DFT (r2SCAN) predicts that an aluminum atom occupying a germanium lattice site in titanium germanide Ti3Ge in I4/mmm (1 in 9) has a density of states within about 0.4 eV of the Fermi energy of 0.983 states/eV per atom. r2SCAN+SOC gives the platinum germanide Pt3Ge2 in Cmcm a density of states within about 0.4 eV of the Fermi energy of 0.387 states/eV per atom. DFT-LDA gives a neutral vacancy on the yttrium sublattice in BiGeY in Cmcm (30-atom cell) a density of states within about 0.4 eV of the Fermi energy of 0.404 states/eV per atom. AK13 gives a titanium atom occupying a scandium lattice site in FOSc in Fddd (1 in 8) a net μ_spin per cell of 1 μ_B and a largest local magnetic moment (spin contribution) of 0.936 μ_B. TASK gives the (11-20) surface of barium strontium antimonide Ba2SrSb2 in P-3m1 (8.6 Å film) an IP of 2.84 eV. PET-OMat-S (machine-learned potential) predicts that Ge2Sb2SeTe4 in Cm has a lowest optical phonon frequency at Γ (imaginary shown as negative) of -50.00 cm^-1. MACE-MPA-0 (machine-learned potential) gives the Mg-Ir-Cu compound Mg4IrCu2 in R-3m a lowest optical phonon frequency at Γ (imaginary shown as negative) of 85.90 cm^-1. DFT (PBEsol) gives neutral molybdenum on the titanium site in Ti-Mo-Bi compound Ti2MoBi in P4/mmm (32-atom cell) a density of states within about 0.4 eV of the Fermi energy of 0.790 states/eV per atom. DFT (PBEsol) predicts that the (10-10) surface of SrAgIn in P-62m (6.7 Å film) (remark: doubtful) has a density of states within about 0.2 eV of the Fermi energy of 0.588 states/eV per atom. DFT (r2SCAN) gives Sr2AlGeP in P21/m an atomic volume of 28.8 Å^3/atom. PET-MAD-S 1.6 (machine-learned potential) predicts that neutral arsenic on the germanium site (site 1 of 2) in AsGe5La8 in I-4 (28-atom cell, from the pure elements) has an energy of formation of -1.59 eV. mBJ predicts that a neutral vacancy on the cadmium sublattice (site 1 of 2) in At2Cd in R-3m (24-atom cell) has a net μ_spin per cell of 2 μ_B and a largest local magnetic moment (spin contribution) of 0.289 μ_B. HSE06+D3 predicts that a sheet of HfSn4SSe9 in Cm (2 layers) (remark: doubtful) has an IP of 6.40 eV. DFT (r2SCAN) gives fcc Co a density of states within about 0.4 eV of the Fermi energy of 0.722 states/eV per atom, a spin polarization near EF of -63.64 % and a largest local magnetic moment (spin contribution) of 1.932 μ_B. In the lab, Co (cubic close-packed (fcc), nanocrystalline, Fm-3m) shows an ordered moment of 1.8 μB (film, 21.6 nm, for Co, 300 K, SQUID magnetometry). r2SCAN+SOC predicts that the (110) surface of Mg-Ir-In compound MgIr2In in Fm-3m (11.1 Å film) (remark: doubtful) has a density of states within about 0.2 eV of the Fermi energy of 0.561 states/eV per atom. HISS+SOC predicts that the (10-11) surface of lanthanum carbide LaC8 in P6/mmm (12.7 Å film) has a theoretical bandgap energy of 0.00 eV. PET-OMat-S (machine-learned potential) predicts that the tantalum vanadium nitride TaVN in P3m1 has an atomic volume of 12.2 Å^3/atom. DFT (PBEsol) gives a neutral vacancy on the germanium sublattice in GeSi6Sn in Pmm2 (32-atom cell) a theoretical energy of the lowest unoccupied state relative to the highest occupied state of 0.000 eV. optB86b-vdW predicts that a tungsten atom occupying a tantalum lattice site in hafnium tantalum selenide HfTaSe in P4/nmm (1 in 8) (remark: doubtful: it includes the strain energy of another functional's geometry) has a substitution energy of 0.16 eV. mBEEF predicts that the hafnium titanium nitride Hf3Ti2N5 in I4/mmm (remark: doubtful: it includes the strain energy of another functional's geometry) has a heat of formation of -1.81 eV per atom. DFT-LDA gives the (100) surface of zirconium germanide Zr2Ge in P4/nmm (9.8 Å film) a theoretical bandgap energy of 0.00 eV. DFT-LDA predicts that a neutral vacancy on the indium sublattice (site 2 of 7) in In7P2Sb5 in P1 (28-atom cell, from the pure elements) (remark: doubtful: it includes the strain energy of another functional's geometry) has an energy of formation of 2.88 eV. DFT (PBEsol) predicts that the (100) surface of calcium rhodium silicide CaRhSi in P4/nmm (8.2 Å film) has a theoretical bandgap energy of 0.00 eV. DFT (r2SCAN) predicts that a neutral In vacancy in PtInF6 in P-1 (32-atom cell, from the pure elements) (remark: doubtful: it includes the strain energy of another functional's geometry) has an energy of formation of 4.68 eV. SCAN+rVV10 predicts that the (0001) surface of Sr-Pt-In compound Sr2PtIn6 in P-3m1 (12.6 Å film) (remark: doubtful) has a density of states within about 0.2 eV of the Fermi energy of 0.669 states/eV per atom. GW (G0W0@r2SCAN) predicts that Ge2O8TaY in I-4m2 has a theoretical max. energy gap near EF of 5.544 eV and a theoretical energy of the lowest unoccupied state relative to the highest occupied state of 5.544 eV. DFT (r2SCAN) gives a (001) film of V-Pd compound VPd (about 12 Å thick) an E_vac − EF of 4.83 eV. DFT (r2SCAN) gives neutral gallium on the palladium site in Ca-Ru-Pd-Ga compound CaRuPd2Ga4 in R-3m (32-atom cell) a density of states within about 0.4 eV of the Fermi energy of 0.344 states/eV per atom. HISS gives the (100) surface of SrCuNiF6 in C2 (8.1 Å film) a total magnetic moment per atom of 0.33 μB/atom. DFT (PBEsol) predicts that a neutral vacancy on the gallium sublattice in barium gold gallium silicide BaAu2GaSi in P4/nmm (30-atom cell, from the pure elements) has an energy of formation of 1.24 eV. DFT-LDA gives Al3As4Ga2P in Imm2 (remark: doubtful: it includes the strain energy of another functional's geometry) a heat of formation of -0.44 eV per atom. DFT (PBEsol) predicts that Ba4Mo2S7O in C2/m has a heat of formation of -1.64 eV per atom.